{"formula": "orthorhombic PbSi3CGe3", "sg": "Amm2", "xc": "DFT (r2SCAN)", "atomic volume [A^3/atom]": 19.3}
{"formula": "trigonal Ga4P2AsSb", "sg": "P3m1", "xc": "CAM-B3LYP", "atomic volume [A^3/atom]": 23.0}
{"formula": "beta-BeO", "case": "-1.2% (001) biaxial strain", "xc": "r2SCAN+rVV10", "atomic volume [A^3/atom]": 7.0, "lab value": "unstrained BeO (P42/mnm): volume 6.97 Å³/atom (diffraction)"}
{"formula": "tetragonal Au6PdMg", "sg": "I4/mmm", "xc": "LAK", "theoretical energy band gap [eV]": 0.00}
{"formula": "tetragonal AuNi2CuN", "sg": "P4/mmm", "xc": "DFT (PBEsol)", "bulk modulus K [GPa]": 221}
{"formula": "Ca3Al4Zn2", "sg": "P-62m", "xc": "DFT (PBEsol)", "enthalpy of formation [eV atom⁻¹]": -0.26}
{"formula": "rhombohedral InSc2Se", "sg": "R-3m", "xc": "DFT (PBEsol)", "DOS within ~0.2 eV of EF [states/eV per atom]": 0.555, "mean magnitude of the group velocity on the Fermi surface [10⁵ m/s]": 3.763, "arithmetic mean of the Voigt and Reuss shear moduli [GPa]": 38.80, "aggregate Young's modulus Y (VRH) [GPa]": 99.44, "stiffness matrix element C11 [GPa]": 125.3, "stiffness matrix element C12 [GPa]": 35.65}
{"formula": "cubic Rb2PoCl6", "sg": "Fm-3m", "xc": "HISS", "theoretical minimum direct energy gap [eV]": 4.629}
{"formula": "tetragonal Al2CuAsS2", "sg": "I-4m2", "xc": "PET-OMat-S (machine-learned potential)", "enthalpy of formation [eV atom⁻¹]": -0.67}
{"formula": "monoclinic Al2Au2Se3S", "sg": "Pm", "xc": "HSE06+D3", "theoretical minimum direct energy gap [eV]": 2.804}
{"formula": "wolframite-type TaGaO4", "case": "-1.2% (001) biaxial strain", "xc": "G0W0+BSE", "EB of the lowest-lying direct exciton [eV]": 0.511, "n(589 nm) with excitonic effects": 2.193}
{"formula": "D022 Ni3Ta", "case": "+2.4% (100) biaxial strain", "xc": "DFT (r2SCAN)", "DOS within ~0.2 eV of EF [states/eV per atom]": 0.378, "mean magnitude of the group velocity on the Fermi surface [10⁵ m/s]": 4.398, "E_strain [meV/atom]": 11.36, "average of the two in-plane principal stresses (tension taken as positive) [GPa]": 6.056}